formula; space group; system; functional; calculated band gap [eV]; measured
La2Au4Ag3; -; (001) film, about 7 Å thick (on the ordered crystal's own axes), with Zn for the outermost Au; HSE; 0.00; -
LaO4Sc; Cm; -; r²SCAN; 3.79; -
IrNi2Sb6; P-31m; -; HISS; 0.00; -
NbMnRuIr; F-43m; -; TM; 0.00; -
SSeSn; C2/c; sheet, 1 ML; HISS; 2.14; SSeSn (alloy, P-3m1): band gap = 1.59 eV (nanostructure, diffuse reflectance)
CaZrNbVO8; I-4m2; -; GW (G₀W₀@HSE06); 5.32; -
IrO4Ru (010) surface; Cmmm; 12.6 Å thick film; vdW-DF2; 0.00; -
BeS2Zn (100) surface; Pna2_1; 12.4 Å thick film; HISS; 4.80; -